{"formula": "(010) ordered Sc₀.₇₅Al₀.₂₅N surface", "sg": "C2/m", "case": "4.6 Å thin film", "xc": "optB88-vdW", "remark": "doubtful: it includes the strain energy of another functional's geometry", "surface energy [J/m2]": 3.25}
{"formula": "(110) half-Heusler ScAuSn surface", "case": "11.3 Å thin film", "xc": "LAK", "remark": "doubtful: it includes the strain energy of another functional's geometry", "surface energy [J/m2]": 1.20}
{"formula": "Ge1 Si1 W1", "sg": "Cmcm", "xc": "r2SCAN", "remark": "doubtful: it includes the strain energy of another functional's geometry", "energy of formation [eV/atom]": -0.06}
{"formula": "barium copper oxide (Ba₂CuO₃)", "sg": "Immm", "xc": "PBEsol", "energy of formation [eV/atom]": -2.04}
{"formula": "(100) intermetallic VPtNi surface", "sg": "Imm2", "case": "5.3 Å thin film", "xc": "PBEsol", "density of states within about 0.2 eV of the Fermi level [states/eV per atom]": 1.599}
{"formula": "H2 Mn1 O2", "sg": "C2/m", "case": "point defect Bi(Mn), 1-in-6 replacement", "xc": "rev-vdW-DF2", "lattice constant a [Å]": 5.973, "lattice constant b [Å]": 3.450, "lattice constant c [Å]": 4.587, "mean distance from the doped site to its 6 nearest neighbours [Å]": 2.502, "change in volume per atom [%]": 7.668}
{"formula": "indium gallium aluminum antimonide (InGaAl₂Sb₄)", "sg": "Cm", "xc": "PET-MAD-S 1.6 (machine-learned potential)", "shear modulus (Hill average) [GPa]": 25.67, "Young's modulus (Hill average) [GPa]": 65.36, "Poisson's ratio (Hill average)": 0.273, "Vickers hardness (empirical estimate) [GPa]": 3.876, "longitudinal speed of sound in a polycrystal [km/s]": 4.093, "transverse speed of sound in a polycrystal [km/s]": 2.287}
{"formula": "(100) β-GaAlO₃ surface", "sg": "C2/m", "case": "11.9 Å thin film", "measured": "GaAlO3 (alloy, R-3c): band gap = 6.45 eV (film, XPS energy-loss onset)", "xc": "PBEsol", "calculated smallest direct gap [eV]": 3.041}
{"formula": "nickel antimonide (NiSb₂)", "case": "(100)-oriented film, film thickness ~10 Å", "xc": "PBEsol", "density of states within about 0.2 eV of the Fermi level [states/eV per atom]": 0.353}
{"formula": "indium aluminum oxide (InAlO₃)", "sg": "R3c", "case": "(112̄0)-oriented surface, 10.3 Å thin film", "xc": "HSE06@PBE", "calculated smallest direct gap [eV]": 3.409}
{"formula": "L12 Fe3Pt", "sg": "Pm-3m", "case": "Co substituting for Fe, 16.7% Co", "xc": "rSCAN", "density of states within about 0.4 eV of the Fermi level [states/eV per atom]": 0.799, "spin polarisation near the Fermi level [%]": -68.33, "net spin moment of the cell [μB]": 17.43, "largest spin moment on one atom [μB]": 3.062}
{"formula": "Ba2ReGeO6", "sg": "P-3m1", "xc": "SevenNet-0 (machine-learned potential)", "energy of formation [eV/atom]": -2.09}
{"formula": "Co2 Pd2 Si4 Ti1 V3", "sg": "Pm", "xc": "PBEsol", "volume [Å³/atom]": 12.8}
{"formula": "spinel MgCo₂O₄", "case": "neutral point defect Vac(O), 28-atom host supercell", "xc": "r2SCAN", "calculated widest gap near the Fermi level [eV]": 1.460, "calculated gap between filled and empty levels [eV]": 1.460}
{"formula": "Ge1 N4 Si2", "sg": "Imma", "case": "neutral point defect Vac(Ge), 56-atom host supercell", "xc": "HSE06", "calculated widest gap near the Fermi level [eV]": 1.293, "net spin moment of the cell [μB]": 4, "largest spin moment on one atom [μB]": 0.531}
{"formula": "Ge2 Sc2 Te5", "sg": "P3̄m1", "case": "neutral point defect Hᵢ, 36-atom host supercell", "xc": "LDA", "net spin moment of the cell [μB]": 1, "largest spin moment on one atom [μB]": 0.467}
{"formula": "cadmium mercury telluride (CdHg₂Te₃)", "case": "(010)-oriented film, ~14 Å slab cut parallel to {110} of the cubic parent structure, with S occupying the outermost Te sites", "xc": "PBE", "ionization energy [eV]": 5.18}
{"formula": "rhombohedral MoS₂", "case": "two-dimensional crystal, 3 monolayers", "xc": "PBE+D3(BJ)", "cleavage energy [J/m2]": 0.55}
{"formula": "(0001) hexagonal VSi₂ surface", "case": "6.4 Å thin film", "xc": "r2SCAN", "density of states within about 0.2 eV of the Fermi level [states/eV per atom]": 0.348, "spin polarisation near the Fermi level [%]": -11.81, "largest spin moment on one atom [μB]": 1.403}
{"formula": "hafnium zirconium titanium oxide (Hf₂ZrTiO₈)", "sg": "Pm", "xc": "LDA", "calculated widest gap near the Fermi level [eV]": 3.287, "calculated gap between filled and empty levels [eV]": 3.287}
{"formula": "PtAs2", "sg": "P-3m1", "case": "(10-11) surface, 15.7 Å film", "xc": "r2SCAN", "surface energy [J/m2]": 0.58}
{"formula": "(112̄0) alpha-LiGaO₂ surface", "case": "7.2 Å thin film", "measured": "bulk LiGaO2 (Pna21): band gap = 5.6 eV (powder, optical band gap)", "xc": "PBEsol", "calculated band gap [eV]": 2.59}
{"formula": "Al4 As5 Ga2 P1", "sg": "P3m1", "xc": "PBEsol", "elastic constant C13 [GPa]": 37.67, "elastic constant C33 [GPa]": 145.6, "elastic constant C44 [GPa]": 36.76}
{"formula": "6H-ZnS", "case": "neutral point defect Vac(S) (site 1 of 3), 36-atom simulation cell, S-rich chemical potentials", "xc": "PBE", "defect formation energy [eV]": 3.52}